First-principles data

a calculation of effective masses (r2SCAN on HSE06's structure, without spin-orbit coupling) run on tetragonal MgZrN₂ (space group I4₁/amd) finished: abs(Ec↑ − Ec↓) = 0.00 eV, vertical energy gap from the conduction band edge to the next band up = 2.23 eV, closest approach in energy of the top valence band to the next lower band around the VBM = 0.00 eV, mh* along the lightest direction = 0.48 m₀, hole effective mass in the heaviest direction = 1.03 m₀, magnitude of the exchange splitting of the valence band edge = 0.00 eV
r2SCAN+U run on orthorhombic Co₃V₂O₈ (space group Cmce) finished: largest local moment = 2.59 Bohr magnetons, saturation magnetization = 0.73 T, energy by which FM order is favored over the best competing order = 2 meV per magnetic atom
r2SCAN run on triclinic Sn₃WO₆ (space group P1) finished: high-frequency dielectric constant ε∞ = 3.90, min ω_opt(Γ) = 25 cm^-1, highest zone-centre phonon wavenumber with the longitudinal-optical (LO) correction = 981 cm^-1, mean wavenumber of the polar vibrational modes = 91 cm^-1
r2SCAN run on trigonal LaScTeO₆ (space group P3̄1c) finished: shear modulus G = 56 GPa, Young modulus = 147 GPa
isotropic Eliashberg theory in r2SCAN run on TiVC2 (space group R-3m) finished: isotropic Eliashberg Tc (r2SCAN) = 4.8 K
r2SCAN run on cubic Al (space group Fm3̄m) finished: volumetric mass density = 2.83 g cm⁻³, E_compound − E_competing phases = 0 meV per atom, atomization energy per atom = 3.60 eV/atom, density of states at the Fermi level = 0.37 per eV per atom [measured: density 2.7 g/cm³ (cast), cohesive energy 326.4 kJ/mol, or 3.383 eV per atom (atomisation enthalpy)]
r2SCAN+rVV10 run on NaInSe2 (space group I-42d) finished: shear modulus G = 6 GPa, Young modulus = 18 GPa
Boltzmann equation in r2SCAN run on Bi2Mg4O9 (space group P-3c1) finished: off-diagonal share of the lattice thermal conductivity at 300 K from r2SCAN Boltzmann transport = 4.81 %, ratio of κL in the most conductive direction to that in the least conductive at 300 K (Boltzmann transport, r²SCAN) = 1.21, lattice thermal conductivity along the least conductive direction at 300 K (BTE, r2SCAN) = 7.49 W/(m·K), mean relative phonon linewidth at 300 K (BTE, r2SCAN) = 1.33 %, lattice thermal conductivity (κxx + κyy + κzz)/3 at 300 K (r2SCAN, BTE) = 8.01 W/(m·K)
r2SCAN run on Y2AlSi2 (space group Immm) finished: volumetric mass density = 4.26 g cm⁻³, E_compound − E_competing phases = -6 meV per atom, atomization energy per atom = 5.01 eV/atom, density of states at the Fermi level = 0.46 per eV per atom
r2SCAN run on monoclinic Pr₂CuSi (space group P2₁/m) finished: formation enthalpy = -0.48 eV/atom
r2SCAN, from the Fermi surface run on orthorhombic CaMgAu (space group Pnma) finished: average plasma frequency ωp = 4.49 eV
HSE06 run on tetragonal SnGeSi₂ (space group I4̄2d) finished: calculated energy band gap = 1.05 eV
r2SCAN run on hexagonal NaAg₃Al₂ (space group P6/mmm) finished: formation enthalpy = -0.08 eV/atom
r2SCAN run on monoclinic Ba₂Cu₂O₃ (space group C2/m) finished: V/N = 21.1 A^3/atom
r2SCAN run on hexagonal Al₇C₃N₃ (space group P6₃mc) finished: V/N = 11.1 A^3/atom [measured: volume 10.99 Å³/atom (diffraction)]
r2SCANh run on MgTiN2 (space group R-3m) finished: total magnetic moment per atom = 0.00 μB per atom